According to DFT (PBEsol), Mg₃ZrRh₄ (No. 166) has an average volume per atom of 15.3 Å3/atom.
According to DFT (r2SCAN), BaMgGa₂Al (No. 119) (remark: without LO-TO splitting) has a highest phonon wavenumber at q = 0 (without LO–TO splitting) of 240 cm⁻¹.
According to GFN1-xTB (tight binding), MgBi₂Te₄ (No. 166) (+1.2% [0001]/[11̄00] shear strain) has a softest optical mode frequency at q = 0 (negative if unstable) of 24.54 cm⁻¹.
At the DFT (PBEsol) level, Sc₃In₃GaN₇ (No. 160) shows a softest optical mode frequency at q = 0 (negative if unstable) of 65.41 cm⁻¹, an ε_∞ (isotropic average) of 9.652 and a directionally averaged long-wavelength refractive index of 3.107.
According to DFT (r2SCAN), PdIn (No. 198) has a dimensionless electron–phonon coupling λ_el-ph of 0.297 and a mean free path l_e of conduction electrons at 300 K of 12.36 nm.
At the DFT (r2SCAN) level, FeZn₂ (No. 63) shows a magnetic moment per atom of 0.84 μB per atom.
According to MACE-MPA-0 (machine-learned potential), W₂Mo₂GeSi₇ (No. 99) has an elastic modulus C44 of 161.7 GPa, an isotropic Poisson ratio (VRH) of 0.218, a longitudinal wave speed c_L in a polycrystal of 7.730 km/s, a polycrystalline transverse sound velocity of 4.644 km/s and a Debye temperature Θ_D from the average sound velocity of 639.0 K.
According to HSE06+D3(BJ), In₂Bi₂Se₅ (No. 164) (under biaxial strain of -4.5% in the (0001) plane, other dimensions fixed) has an energy difference ΔE with respect to the unstrained lattice of 44.39 meV per atom and a half-trace of the in-plane stress tensor (compression negative) of -6.479 GPa.
According to DFT (r2SCAN), SrZnCdF₆ (No. 149) ((0001) biaxial strain, ε = +1%) has a softest optical mode frequency at q = 0 (negative if unstable) of 55.02 cm⁻¹, an ε_∞ (isotropic average) of 2.206, a directionally averaged long-wavelength refractive index of 1.485 and a birefringence Δn (n_e − n_o) of -0.043.
At the HSE06+D3 level, InGaSeTe (No. 156) shows a computed band gap of 0.91 eV.
According to DFT (PBEsol), Zr₃C₂As (No. 194) has a softest optical mode frequency at q = 0 (negative if unstable) of 78.81 cm⁻¹, an ab-plane electron-phonon resistivity at 300 K of 33.39 uOhm cm, a 300 K lattice-scattering resistivity along c of 63.49 uOhm cm, a dimensionless electron–phonon coupling λ_el-ph of 0.598 and a mean free path l_e of conduction electrons at 300 K of 4.388 nm.
According to DFT-LDA, Sn₂Si₂CGe₃ (No. 25) has a formation energy from the elements of 0.37 eV per atom.
According to DFT (r2SCAN), Mg₃ZnGe₂O₈ (No. 8) has an electron band mass of 0.32 mₑ.
At the DFT-LDA level, TiSTe (No. 12) shows a D(E) averaged from about 0.2 eV below to about 0.2 eV above E_F of 0.348 states/eV per atom.
At the DFT (PBEsol) level, Cd₅SeTe₄ (No. 44) shows a computed E_g (direct) of 0.496 eV. Experiment gives Cd5SeTe4 (alloy, F-43m) a band gap of 1.43 eV (photoluminescence).
At the DFT (PBEsol) level, ZnAlSbTe (No. 160) (+2% strain along [11̄00], no Poisson relaxation) (remark: doubtful) shows an ε_∞ (isotropic average) of 10.65 and a directionally averaged long-wavelength refractive index of 3.263.